Within PET-OMat-S (machine-learned potential), Ce1 Mg1 P2 Pt2 (space group P-3m1, no. 164) is found to have a lowest optical phonon at the zone centre (negative if imaginary) of 59.55 cm⁻¹.

Within HISS, Ag1 Ga2 Zn1 (space group Cmcm, no. 63) is found to have a computed band gap of 0.0 eV.

Cu1 Ni4 Pt3 (space group I4/mmm, no. 139) (at 15 GPa) was studied in HSE06, where its density of states within about 0.2 eV of the Fermi level equals 0.393 states/eV per atom, its spin polarisation near the Fermi level equals -42.62 % and its largest spin moment on one atom equals 0.926 μB.

YZnGa2 (space group P4/nmm) was studied in r2SCAN, where its density of states within about 0.2 eV of the Fermi level equals 0.511 states/eV per atom.

HfNbO4 (space group P-421m) was studied in TPSS (remark: doubtful: it includes the strain energy of another functional's geometry), where its formation energy equals -2.9 eV per atom.

S3 Sc4 Te3 (space group Cm, no. 8) was studied in PET-OMat-S+D3(BJ) (machine-learned potential) (remark: without LO-TO splitting), where its highest zone-center phonon equals 325 cm⁻¹.

Within PBEsol, marcasite RhN2 (+1.6% uniaxial strain along [010]) is found to have a computed band gap of 0.0 eV.

Na2LiAsSe4 (space group I-4) was studied in HSE06, where its computed band gap equals 2.0 eV.

SiBi4Te7 (space group P-3m1) (-0.75% biaxial strain in the (0001) plane) was studied in GFN1-xTB (tight binding), where its volume equals 28 Å³ per atom.

C2H6Cd (space group P21/c, no. 14) was studied in r²SCAN+D3(BJ), where its volume equals 10 Å³ per atom. Experimentally, C2H6Cd (P21/c) has a volume of 11.16 Å³/atom (150 K, diffraction).

Within HSE06, Ag1 Au1 S4 Si1 Zn1 (space group I-4, no. 82) (remark: doubtful) is found to have a hole mass (harmonic mean over directions) of 1.009 m_e.

Within PBEsol+DMFT, Co2BiCu2In (space group P3m1) is found to have a largest lasting moment of a d shell in the paramagnet of 0.597 μB, a largest instantaneous moment of a d shell of 1.454 μB and a mass enhancement of the quasiparticles of 1.727.

Within PBEsol, Mn3Ir4Ga (space group Pmmm) (-0.8% biaxial strain in the (001) plane) (remark: doubtful) is found to have a lattice constant a of 3.536 Å, a lattice constant b of 3.818 Å, a lattice constant c of 7.754 Å, a density of 15.92 g/cm³, a mean distance to the nearest neighbour of 2.583 Å and a shortest distance from Ga to its first shell of neighbours of 2.602 Å.

Within PBEsol, Cd1 Nb1 O3 (space group R-3, no. 148) is found to have a density of 5.781 g/cm³, a mean distance to the nearest neighbour of 2.003 Å, a lattice constant a of 5.259 Å, a lattice constant c of 18.23 Å and a mean distance from the Cd site to its 3 nearest neighbours of 2.387 Å.

cubic perovskite KMnCl3 (-2% biaxial strain in the (111) plane) was studied in r²SCAN+rVV10, where its volume equals 24 Å³ per atom.

Within r2SCAN, Co1 Mn1 Pt1 Sn1 (space group F-43m, no. 216) is found to have a volume of 15 Å³ per atom.

Within WC, PbSrInSbO6 (space group F-43m) is found to have a computed band gap of 1.3 eV.

NaCaIrH6 (space group P42/mmc) was studied in LDA, where its formation energy equals -0.7 eV per atom.

Within r2SCAN, Al5 Ir3 Pt2 (space group P4/mmm, no. 123) (+1% biaxial strain in the (001) plane) is found to have a lattice constant a of 2.959 Å, a lattice constant c of 15.89 Å, a density of 13.16 g/cm³, a mean distance to the nearest neighbour of 2.620 Å, a shortest distance from Pt to its first shell of neighbours of 2.658 Å and a longest distance from Pt to its first shell of neighbours of 3.319 Å.

CoZr4N5 (space group I4/m) was studied in r²SCAN+rVV10 (remark: not the ground state), where its magnetic moment equals 0.2 μB per atom.

Within BEEF-vdW, Ga1 Ni2 Y1 (space group P63/mmc, no. 194) (-4.5% biaxial strain in the (0001) plane) is found to have a density of states within about 0.2 eV of the Fermi level of 0.619 states/eV per atom, an energy relative to the unstrained cell of 51.76 meV/atom and a mean in-plane stress, positive in tension of -10.93 GPa.

In1 Y2 Zn2 (space group P4/mbm, no. 127) was studied in PET-OMAD-S (machine-learned potential) (remark: without LO-TO splitting), where its highest zone-center phonon equals 210 cm⁻¹.

Within r2SCAN, Cd2 Cu1 Ga1 S4 (space group Pmn21, no. 31) is found to have a density of 4.620 g/cm³, a mean distance to the nearest neighbour of 2.355 Å, a lattice constant a of 7.829 Å, a lattice constant b of 6.880 Å, a lattice constant c of 6.491 Å and a mean distance from the S site to its 4 nearest neighbours of 2.427 Å.

Mn1 Te1 (space group P42/mnm, no. 136) was studied in PBEsol+SOC (remark: not the ground state), where its magnetic moment equals 2.4 μB per atom.